compound & space group & system & expt. & method & remark & formation energy [eV per atom] \\
\hline
Zr$_{3}$O & P6$_{3}$22 & - & - & SevenNet-l3i5 (machine-learned potential) & - & -1.37 \\
CoNiAgCuSn$_{4}$ & Pm & superlattice period 2 + 2 & - & PW91 & doubtful: it includes the strain energy of another functional's geometry & -0.05 \\
CdZnTeSe & R3m & - & - & SevenNet-l3i5+D3(BJ) (machine-learned potential) & - & -0.49 \\
Pt$_{2}$Ni$_{2}$GeSi$_{3}$ & Pm & - & - & GGA-PBEsol & - & -0.61 \\
BaSrZr$_{2}$O$_{6}$ & P4/mmm & superlattice period 1 + 1 & - & MACE-MPA-0 (machine-learned potential) & - & -3.36 \\
Ga2PSb & P-4m2 & - & - & GGA-PBEsol & doubtful: it includes the strain energy of another functional's geometry & -0.19 \\
fct PtFe & - & - & formation enthalpy = -45.9 kJ/mol (give or take 0.02) & SevenNet-0 (machine-learned potential) & - & -0.23 \\
AuAgIn$_{2}$ & Pmma & - & - & PBE+D3(BJ) & doubtful: it includes the strain energy of another functional's geometry & -0.06 \\
HfZrSn2O8 & P-1 & 1 + 1 superlattice & - & r²SCAN & - & -2.83 \\
Ga$_{2}$TeSe & - & sheet & - & DFT-LDA & - & -0.36 \\
Zr3Nb3Hg2 & P321 & 3 + 3 superlattice & - & DFT-LDA & doubtful: it includes the strain energy of another functional's geometry & -0.28 \\
KNaLi$_{2}$Te$_{2}$ & Pccm & superlattice period 2 + 2 & - & MACE-MPA-0+D3(BJ) (machine-learned potential) & - & -1.07 \\
MnNi$_{3}$Al$_{4}$ & P4/mmm & - & - & GGA-PBE & doubtful: it includes the strain energy of another functional's geometry & -0.55 \\
HfZrTi2Si2Ge2 & Pm & 1 + 1 superlattice & - & DFT-LDA & - & -0.82 \\
InGaSb$_{2}$ & P3m1 & superlattice period 4 + 4 & - & r²SCAN & - & -0.20 \\
Pb$_{2}$SiGeC$_{4}$ & P3m1 & superlattice period 1 + 1 & - & PET-OMat-S (machine-learned potential) & - & 0.95 \\
Li$_{2}$MgAg & Pmma & superlattice period 2 + 2 & - & GGA-PBE & - & -0.15 \\
tungsten disulfide & - & sheet & - & SCAN & doubtful: it includes the strain energy of another functional's geometry & -0.84 \\
AgAuO & Cmme & - & - & GGA-PBEsol & doubtful & -0.03 \\
CsVBr3 & P63/mmc & - & - & GGA-PBEsol & not the ground state & -1.38 \\
Mn3InC & Pm-3m & - & - & GGA-PBEsol & - & -0.05 \\
cubic rubidium selenide & - & - & - & r²SCAN & - & -1.27 \\
SnHfO$_{4}$ & Cmmm & - & - & GGA-PBEsol & doubtful: it includes the strain energy of another functional's geometry & -2.62 \\
BiScO3 & P63/mmc & - & - & GGA-PBE & - & -2.30 \\
Ti2TaNbMo4 & P2/m & 1 + 1 superlattice & - & MACE-MPA-0 (machine-learned potential) & - & -0.08 \\
YIrAl & Imma & - & - & r²SCAN+rVV10 & doubtful: it includes the strain energy of another functional's geometry & -0.95 \\
HfZrSn$_{2}$S$_{4}$Se$_{4}$ & P3m1 & superlattice period 1 + 1 & - & rev-vdW-DF2 & - & -1.01 \\
FeCoNi & I4mm & - & - & PET-OMat-S (machine-learned potential) & - & -0.01 \\
Ta2SnPbS4 & P-3m1 & 1 + 1 superlattice & - & PET-MAD-S 1.6 (machine-learned potential) & - & -1.00 \\
Na2O & Fm-3m & - & formation enthalpy = -99.4 kcal/mol (anti-fluorite, 298 K) & r²SCAN & - & -1.41 \\
Ba$_{2}$AsPBr$_{2}$ & P1 & superlattice period 3 + 3 & - & DFT-LDA & doubtful: it includes the strain energy of another functional's geometry & -1.09 \\
SrBaHf2O6 & P4/mmm & - & - & DFT-LDA & - & -3.80 \\